First-principles data

We ran r2SCAN on Ga3P2As [P3m1] and found that its calculated widest gap near the Fermi level is 1.637 eV and its calculated gap between filled and empty levels is 1.637 eV.
We ran PBEsol on indium incorporated on the silicon sublattice in Heusler Co2MnSi (site fraction 1/8) and found that its lattice constant a is 5.601 Å, its mean distance from the doped site to its 8 nearest neighbours is 2.532 Å and its change in volume per atom is 2.228 %.
When a B2 FeRh(1 1 0) slab (thickness t = 10.5 Å) is calculated with r2SCAN, the magnetic moment is 2.19 μB per atom.
We ran r2SCAN on WB4 [Immm] (under +1.5% of biaxial strain in the (001) plane) and found that its density of states within about 0.4 eV of the Fermi level is 0.096 states/eV per atom.
We ran PBEsol on a (110) film of TaC (about 9 Å thick, with V for the outermost Ta) and found that its mean distance to the nearest neighbour is 2.106 Å, its height between the outermost atoms is 7.740 Å and its distance from a replaced site to the nearest atom of the rest of the film is 1.991 Å.
We ran PBEsol on Ti3Nb2Ru5 [P2/m] and found that its volume is 14.6 Å³ per atom.
When a neutral niobium monovacancy in Ti2NbCN2 [P3m1] (calculated in a cell of 24 atoms) is calculated with revTPSS, the density of states within about 0.4 eV of the Fermi level is 0.337 states/eV per atom.
When NiPt2Fe3 [C2/m] is calculated with PET-OMat-S (machine-learned potential), the bulk modulus is 178 GPa.
We ran LDA on a sheet of In2TeSe [P3m1] (3 layers) and found that its cleavage energy is 0.17 J/m².
When Sc4InN5 [Immm] is calculated with PBEsol (remark: without LO-TO splitting), the highest zone-center phonon is 621 cm⁻¹.
We ran r²SCAN+SOC on cubic ZrN and found that its volume is 12.1 Å³ per atom. Experimentally, it has a volume of 11.99 Å³/atom (diffraction).
When AgGaO2 [P3m1] is calculated with WC, the mean Fermi velocity is 1.294 10⁵ m/s.